| Compound | Space group | Theory | Remark | Magnetic moment [μB per atom] | measured |
|---|---|---|---|---|---|
| orthorhombic Ca2Si | Pnma | vdW-DF-cx | - | 0.0 | - |
| Sc3ZrO | C2/m | r²SCAN | - | 0.0 | - |
| Ga2 In1 Nd2 | #127 | r2SCAN+rVV10 | 4f moments left out | 0.0 | - |
| Ge2 Mn2 Y1 | #139 | r²SCAN | - | 0.0 | - |
| Gd2 Ge1 O5 | #14 | r²SCAN | the magnetic order is undecided | 0.0 | - |
| As1 O1 Y1 Zn1 | #129 | r²SCAN | - | 0.0 | - |
| ordered Sn0.5Ge0.5O2 | #82 | r2SCAN+rVV10 | - | 0.0 | - |
| Sr3Au8Sn3 | Pnnm | r²SCAN | - | 0.0 | - |
| Co1 Ga1 Zn1 | #129 | r²SCAN | - | 0.0 | - |
| B4 Fe9 Ir3 | #6 | r²SCAN | - | 1.5 | - |
| Ba3Al3Si2 | P63/mmc | r²SCAN | - | 0.0 | - |
| Hg3 La2 | #139 | r²SCAN | the magnetic order is undecided | 0.1 | - |
| L21 MgNi2Sb | - | PBEsol | - | 0.0 | - |
| In3 P1 S3 | #36 | r²SCAN | - | 0.0 | - |
| La4 N4 Zr1 | #166 | r²SCAN | - | 0.0 | - |
| Ce1 Ga2 | #191 | r²SCAN | - | 0.4 | saturation moment per atom 0.4667 μB |